Computed values

| crystal | symmetry | system | theory | remark | result | experiment |
|---|---|---|---|---|---|---|
| high quartz (silica) | - | ε<sub>biax</sub> = -1.2% in the (0001) plane | Tersoff (force field) | - | E<sub>strained</sub> − E<sub>unstrained</sub> 1.325 meV atom⁻¹; mean biaxial stress (tension positive) -1.238 GPa | - |
| Zn<sub>2</sub>InAlO<sub>5</sub> | P6<sub>3</sub>/mmc | - | DFT (LDA) | doubtful: it includes the strain energy of another functional's geometry | E<sub>form</sub> -2.16 eV atom⁻¹ | - |
| hexagonal VWS2Se2 | P-6m2, #187 | - | optB88-vdW | - | magnetic moment per atom 0.12 μB/atom | - |
| ordered In<sub>0.5</sub>Ga<sub>0.5</sub>P<sub>0.5</sub>As<sub>0.5</sub> | Pmm2 | ε<sub>biax</sub> = +0.5% in the (100) plane | PBE+D3(BJ) | - | calculated E<sub>g</sub> 0.26 eV | - |
| TiFeO<sub>3</sub> | Cmcm | - | DFT-PBEsol | - | magnetic moment per atom 0.80 μB/atom | - |
| ZrWN<sub>2</sub> | P-6 | ε<sub>biax</sub> = -3% in the (0001) plane | DFT-PBE | - | D(E) averaged from about 0.4 eV below to about 0.4 eV above E<sub>F</sub> 0.161 states/eV per atom; E<sub>strained</sub> − E<sub>unstrained</sub> 40.81 meV atom⁻¹; mean biaxial stress (tension positive) -18.58 GPa | - |
| Hf<sub>2</sub>TiVO<sub>8</sub> | Cm | -2.25% strain applied along the [001] axis | DFT-PBEsol | doubtful | harmonic mean of the directional hole effective masses 5.779 m_e | - |
| HfWO<sub>5</sub> | I4mm | under 9 GPa | DFT-PBEsol | - | mean atomic volume 17.6 Å³ per atom | - |
| Ni6GeSi | P4/mmm | -1.2% biaxial strain in the (001) plane | PET-OMat-S (machine-learned potential) | - | mean atomic volume 10.9 Å³ per atom | - |
| MnCl<sub>2</sub> (manganese(II) chloride) | C2/m | shear strain of +1.5% between the [010] and [100] directions | DFT (LDA) | - | maximum atom-resolved spin moment 4.259 μB; E<sub>strained</sub> − E<sub>unstrained</sub> 0.316 meV atom⁻¹; shear stress τ 0.329 GPa | - |
| orthorhombic yttrium chromite | - | ε<sub>biax</sub> = -1% in the (100) plane | DFT-r2SCAN | not the ground state; doubtful | conduction-band effective mass 1.60 m_e | - |
| L11 CoPt | R-3m | spins alternating (10-11) planes | DFT-PBE | - | magnetic moment per atom 0.00 μB/atom | CoPt (tetragonal, P4/mmm): saturation moment per atom 1.18 μB (low temperature) |
| ZrTa<sub>2</sub>C<sub>3</sub> | P-3m1 | ε<sub>biax</sub> = +2.4% in the (0001) plane | DFT-PBEsol | - | mean atomic volume 11.8 Å³ per atom | - |
| Ge2SbInO5 | P3m1 | - | LAK | - | D(E) averaged from about 0.2 eV below to about 0.2 eV above E<sub>F</sub> 0.291 states/eV per atom | - |
| Cd<sub>6</sub>STe<sub>5</sub> | P-4m2 | - | DFT-r2SCAN | - | ρ<sub>calc</sub> 5.566 g/cm3; average nearest-neighbor distance 2.775 angstrom; a 4.572 angstrom; unit cell dimension c 19.19 angstrom; average distance from the Cd site to its 4 nearest neighbors 2.793 angstrom | - |
| Al<sub>7</sub>As<sub>3</sub>Sb<sub>4</sub> | Cm | - | PET-OMAD-S (machine-learned potential) | - | polycrystalline shear modulus in the Voigt-Reuss-Hill approximation 30.95 GPa; Hill-averaged Young's modulus 78.40 GPa; Poisson's ratio (Hill) 0.267; Vickers hardness H<sub>V</sub> from an empirical formula 4.673 GPa; longitudinal acoustic velocity (polycrystalline average) 4.891 km s⁻¹; v<sub>t</sub> (polycrystal) 2.758 km s⁻¹ | - |
| CoNiSi<sub>4</sub> | P4/mmm | +2% strain applied along the [001] axis | PET-OMat-S (machine-learned potential) | - | minimum optical phonon frequency ω<sub>min</sub> at the Γ point (imaginary modes negative) 165.0 1/cm | - |
| Y<sub>3</sub>AlO<sub>6</sub> | Cm | - | DFT-PBEsol | - | mean atomic volume 14.1 Å³ per atom | - |
| Sr3PCl3 | Pm-3m | - | DFT-r2SCAN | - | harmonic mean of the directional hole effective masses 0.446 m_e | - |
| BiSbSeTe2 | - | sheet | DFT-HSE06 | - | calculated E<sub>g</sub> 1.10 eV | - |
| wurtzite zinc oxide | P6<sub>3</sub>mc | -1% strain applied along the [11-20] axis | DFT-PBE | - | mean atomic volume 12.4 Å³ per atom | unstrained ZnO (P63mc): volume 11.80 Å³/atom (diffraction) |
| In<sub>2</sub>Ga<sub>2</sub>AsBi<sub>3</sub> | Imm2 | under 0.5 GPa | DFT-PBE | - | D(E) averaged from about 0.2 eV below to about 0.2 eV above E<sub>F</sub> 0.535 states/eV per atom | - |
| WTi<sub>3</sub>Se<sub>2</sub>Te<sub>6</sub> | P3m1 | cell parameters taken from WMo<sub>3</sub>Se<sub>2</sub>Te<sub>6</sub> | DFT (LDA) | - | D(E) averaged from about 0.4 eV below to about 0.4 eV above E<sub>F</sub> 0.726 states/eV per atom | - |
| TiTaSi<sub>4</sub> | F222 | - | PW91 | - | E<sub>form</sub> -0.50 eV atom⁻¹ | - |
| CaSn<sub>2</sub>O<sub>5</sub> | Cmcm | - | DFT-r2SCAN | - | ρ<sub>calc</sub> 5.172 g/cm3; average nearest-neighbor distance 2.061 angstrom; a 3.950 angstrom; cell parameter along the b axis 10.81 angstrom; unit cell dimension c 10.75 angstrom; d<sub>avg</sub> (Sn site to first-shell neighbours) 2.000 angstrom | - |
| CrN (chromium nitride) | I4/mmm | ε<sub>biax</sub> = +0.5% in the (001) plane | DFT-PBEsol | - | magnetic moment per atom 0.00 μB/atom | - |
| ZrPtS2Se2 | P2/m | - | r²SCAN+D3(BJ)+SOC | doubtful: it includes the strain energy of another functional's geometry | E<sub>form</sub> -1.01 eV atom⁻¹ | - |
| cubic calcium titanate | - | under 3 GPa | rigid-ion Morse (force field) | - | minimum optical phonon frequency ω<sub>min</sub> at the Γ point (imaginary modes negative) 140.6 1/cm | - |
| ordered Mg<sub>0.5</sub>Cd<sub>0.5</sub>Cl<sub>2</sub> | - | 2D form, uniaxial ΔL/L<sub>0</sub> = -2% along the in-plane direction orthogonal to a shortest lattice vector | HSE06@PBE | - | ionization energy 8.84 eV | - |
| NaBa3N | P63/mmc | - | optB88-vdW | - | mean atomic volume 39.9 Å³ per atom | - |
| Hf<sub>2</sub>CN | C2/m | -2% strain applied along the [100] axis | DFT-PBEsol | - | D(E) averaged from about 0.4 eV below to about 0.4 eV above E<sub>F</sub> 0.202 states/eV per atom; E<sub>strained</sub> − E<sub>unstrained</sub> 6.957 meV atom⁻¹; applied uniaxial stress (σ > 0 for tension) -8.983 GPa | - |
| Sr<sub>2</sub>CaTi<sub>3</sub>O<sub>9</sub> | P4/mmm | - | DFT-r2SCAN | - | calculated smallest direct gap 2.683 eV | - |